Simulation summary

| crystal | symmetry | case | method | calculated energy gap [eV] | experiment |
|---|---|---|---|---|---|
| ZnCd₅SSe₅ | R3, #146 | - | hybrid DFT (HSE06) | 1.76 | - |
| ScCsTe₂ | Ama2, #40 | - | DFT (r2SCAN) | 1.81 | - |
| LiNbO3-type ZnSnO3 | R3c | - | DD-r2SCANH | 4.13 | band gap = 3.4 eV |
| Mg3Nb2O8 | R-3m | - | hybrid DFT (HSE06) | 6.08 | - |
| Ti₂N | Pnnm, #58 | on the lattice of Zr2N | hybrid DFT (HSE06) | 0.00 | - |
| Ir₂VTiO₈ | Immm, #71 | - | DFT (LDA) | 0.00 | - |
| AgF₂ | P2₁/c, #14 | +0.5% biaxial strain in the (001) plane | DFT (PBEsol) | 0.00 | unstrained AgF2 (alpha-AgF2, Pbca): band gap = 2.2 eV (ceramic, spectroscopic ellipsometry) |
| Pb₃Zn₂BaS₆ | C2/m, #12 | - | RS-DDH | 1.54 | - |